First-principles data

With PET-OMAD-S+D3(BJ) (machine-learned potential), we obtain for InSbSe2Te [R3m] a cell volume per atom of 25.6 Å3/atom.
With PBE+U, we obtain for PbCr2O4 [Ama2] a net magnetic moment μ of 0.86 μB per atom.
With MACE-MPA-0 (machine-learned potential), we obtain for CaAgZn2 [Fm-3m] (remark: without LO-TO splitting) a highest optical phonon frequency at Γ of 202 cm-1.
With LAK, we obtain for RuNi [R-3m] (+3% biaxial (0001) strain at constant perpendicular cell length) an average DOS within approximately ±0.2 eV of the Fermi level of 1.266 states/eV per atom, a ⟨vF⟩ of 3.967 10⁵ m/s, a strain energy of 39.34 meV/atom and an average in-plane stress (tensile positive) of 14.70 GPa.
Calculations on Ni4N [Pm-3m] with WC yield an average DOS within approximately ±0.2 eV of the Fermi level of 1.594 states/eV per atom, a spin polarization around the Fermi energy of -51.11 % and a highest spin moment of any atom of 0.670 μ_B.
With HSE06@PBE, we obtain for RuO4 [C2/c] (under an applied pressure of 2 GPa) a calculated band gap Eg of 3.54 eV.
With RPBE, we obtain for TiPd6Ge3Si3 [P3m1] (remark: not the ground state) an average DOS within approximately ±0.4 eV of the Fermi level of 0.523 states/eV per atom, a spin polarization around the Fermi energy of 10.83 % and a highest spin moment of any atom of 0.742 μ_B.
Experimentally, unstrained Fe0.5Ni0.5 (alloy, Fm-3m) has a saturation moment per atom of 1.56 μB (single crystal, 300 K, disordered, volume magnetization). Calculations on L10 NiFe [P4/mmm] (+3% uniaxial strain along [001]) with PBEsol yield a net magnetic moment μ of 1.57 μB per atom.
Calculations on PtPdNi2Si4 [Pm] (ε_biax = -1% in the (100) plane) with SCAN yield an average DOS within approximately ±0.2 eV of the Fermi level of 0.252 states/eV per atom.
Calculations on CoNi3Si4 [Pmc21] (ε_biax = +1.6% in the (001) plane) with GFN1-xTB (tight binding) (remark: doubtful: it relaxed to a cell whose proportions differ from the given one's by over 8%) yield a strain energy of 2.889 meV/atom and an average in-plane stress (tensile positive) of 1.765 GPa.
In the lab, Si (diamond, Fd-3m) shows a highest zone-centre phonon of 15.56 THz, or 519 cm⁻¹ (Raman spectroscopy). With RPBE, we obtain for R8 Si [R-3] (remark: without LO-TO splitting) a highest optical phonon frequency at Γ of 467 cm-1.
Calculations on TiN [I4/mmm] with r²SCAN+rVV10 yield an average DOS within approximately ±0.2 eV of the Fermi level of 0.409 states/eV per atom, a ⟨vF⟩ of 4.866 10⁵ m/s, a spin polarization around the Fermi energy of -16.80 % and a highest spin moment of any atom of 0.221 μ_B.
Calculations on LuTiSO6 [P312] with MACE-MPA-0 (machine-learned potential) yield a bulk modulus B of 155 GPa.
Calculations on h-BN [P63/mmc] (+3% uniaxial strain along [1-100]) with optB88-vdW yield a strain energy of 19.98 meV/atom and a uniaxial stress (+ tensile, − compressive) of 23.75 GPa.
Calculations on Ge5Si [Imm2] with r²SCAN yield a lowest zone-center optical phonon frequency (negative if imaginary) of 78.05 cm-1.
Calculations on rhombohedral GaLaO3 [R-3c] with PBE yield a me* of 0.47 mₑ.
Measurements on SnO2 (P42/mnm) find a shear modulus of 98 GPa (polycrystal, ultrasonic), a Young's modulus of 263 GPa (298 K) and a Poisson's ratio of 0.29 (298 K). Calculations on fluorite-type SnO2 with rigid-ion Morse (force field) yield a VRH shear modulus G of 99.45 GPa, a Young's modulus (Voigt–Reuss–Hill average) of 261.1 GPa, an elastic stiffness constant C11 of 616.2 GPa, an elastic stiffness constant C12 of 40.72 GPa, an elastic stiffness constant C44 of 39.40 GPa and a Poisson's ratio (Hill) of 0.313.
With PBEsol, we obtain for Hg2PF [R3m] an a-axis length of 4.218 Å, a cell length c of 18.00 Å, a mass density of 8.105 g/cm³, a mean distance to the closest neighbouring atom of 2.456 Å, a shortest P–neighbor distance in the first coordination shell of 2.434 Å and a first-shell P bond distance (max.) of 2.453 Å.
Calculations on Ga7AsSb6 [R3m] with PW91 (remark: doubtful: it includes the strain energy of another functional's geometry) yield an enthalpy of formation of -0.17 eV per atom.
With SevenNet-0 (machine-learned potential), we obtain for AuNiIn [P63/mmc] an elastic stiffness constant C11 of 39.72 GPa, an elastic stiffness constant C12 of 194.9 GPa, an elastic stiffness constant C13 of 92.77 GPa, an elastic stiffness constant C33 of 153.3 GPa and an elastic stiffness constant C44 of -0.45 GPa.
Calculations on a sheet of GaCl3 with r²SCAN yield an ionization potential of 8.30 eV.
In the lab, unstrained AlN (P63mc) shows a volume of 10.43 Å³/atom (diffraction). Calculations on 2H-AlN (ε_biax = -1% in the (0001) plane) with PBE yield a cell volume per atom of 10.5 Å3/atom.
In experiments on NbO2 (P42/mnm), the formation enthalpy is -797 kJ/mol (rutile type). Calculations on rutile NbO2 [P42/mnm] with r²SCAN (remark: doubtful: it includes the strain energy of another functional's geometry) yield an enthalpy of formation of -2.80 eV per atom.
With PBE, we obtain for Li4ScNbN4 [P2/m] (-2% uniaxial strain along [100]) a me* of 0.60 mₑ.